DFT results

L12 TiRh₃ by DFT-PBE → density 10.40 g/cm³, mean distance to the nearest neighbour 2.721 Å, lattice constant a 3.847 Å, mean distance from the Rh site to its 12 nearest neighbours 2.721 Å; vs measured: density 10.51 g/cm³, a = 3.823 Å (L1_2)
In₂AlGaSSe₃ (space group P3m1, No. 156), -1.6% [11̄00] uniaxial strain by DFT (LDA) → hole mass (harmonic mean over directions) 0.224 m_e
CdZn₃S₂Se₂ (space group P3m1, No. 156), under an applied pressure of 8 GPa by DFT-PBE → lowest optical phonon at the zone centre (negative if imaginary) 21.68 cm⁻¹
MgZn₃O₄ (space group Pm, No. 6), sheared by +3% between the [100] and [001] axes by PBE+D3 → hole mass (harmonic mean over directions) 0.638 m_e
HfSSe, sheet, -1.6% uniaxial strain along a shortest lattice vector by SCAN → electron affinity 5.1 eV
NaHTa₂O₆ (space group R3, No. 146) by DFT-PBE → density 6.205 g/cm³, mean distance to the nearest neighbour 1.846 Å, lattice constant a 5.165 Å, lattice constant c 16.75 Å, mean distance from the Na site to its 3 nearest neighbours 2.395 Å
BiRuO3 (space group R3m) by DFT-PBE → volume 13 Å³/atom
MgInSe₂I (space group P2/m, No. 10) by HSE06@PBE → computed smallest direct gap 1.465 eV
MgZnO₂ (space group R3m, No. 160) by WC → computed smallest direct gap 1.581 eV; vs measured: MgZnO2 (alloy, P63mc): band gap 4.5 eV (film)
Ga7Te10 (space group R32), +1.2% uniaxial strain along [1-100] by HSE06@PBE → computed smallest direct gap 1.611 eV
InGa₄AlN₆ (space group P3m1, No. 156) by MS2 → hole mass (harmonic mean over directions) 0.593 m_e
InGa₂N₃ (space group Cm, No. 8), +2% (100) biaxial strain by DFT-PBE → lattice constant a 5.740 Å, lattice constant b 10.22 Å, lattice constant c 5.898 Å, density 6.053 g/cm³, mean distance to the nearest neighbour 2.011 Å, shortest distance from Ga to its first shell of neighbours 1.957 Å
LiPbAlBi₂ (space group Pmmm, No. 47), +2.4% (001) biaxial strain by DFT-PBEsol → volume 33 Å³/atom
SnMoO₄F₂ (space group Pmmm, No. 47), under an applied pressure of 2 GPa by WC → density of states within about 0.2 eV of the Fermi level 0.236 states/eV per atom
rock-salt TiN (space group Fm-3m), -1% biaxial strain in the (001) plane by DFT-PBEsol (remark: without LO-TO splitting) → top optical phonon 567 cm-1
Cr₂VWMn₄ (space group R3̄m, No. 166) by PET-OMAD-S (machine-learned potential) → volume 12 Å³/atom
In₂S₂Te (space group I4/mmm, No. 139) by PBE+D3 → density of states within about 0.2 eV of the Fermi level 0.771 states/eV per atom
beta-chromium phosphate, +3% (001) biaxial strain by rSCAN (remark: not the ground state) → net moment 0.5 μB/atom
VMnFe₄ (space group P6̄m2, No. 187) by DFT-r2SCAN (remark: doubtful) → density of states within about 0.4 eV of the Fermi level 0.712 states/eV per atom, spin polarisation near the Fermi level -12.14 %, largest spin moment on one atom 3.499 μB
CaCuOS (space group Pmmm) by SevenNet-l3i5 (machine-learned potential) → lowest optical phonon at the zone centre (negative if imaginary) -162.6 cm⁻¹
zinc metasilicate (space group R32, No. 155) by DFT-PBE → mean electron mass 0.31 m_e
Cu₂ZnSnO₄ (space group P4mm, No. 99), under an applied pressure of 6 GPa by r2SCAN+D3(BJ) (remark: doubtful: the cell's symmetry or starting geometry may have kept it from a lower structure) → lattice constant a 3.893 Å, lattice constant c 6.456 Å, density 6.368 g/cm³, mean distance to the nearest neighbour 1.984 Å, shortest distance from Cu to its first shell of neighbours 1.950 Å, longest distance from Cu to its first shell of neighbours 1.970 Å
WMoO₆ (space group P4cc, No. 103), under biaxial strain of -2.25% in the (001) plane, other dimensions fixed by DFT-r2SCAN (remark: doubtful) → mean electron mass 0.31 m_e
AgAu₂In₃ (space group P3m1, No. 156) by DFT-PBEsol → density of states within about 0.2 eV of the Fermi level 0.428 states/eV per atom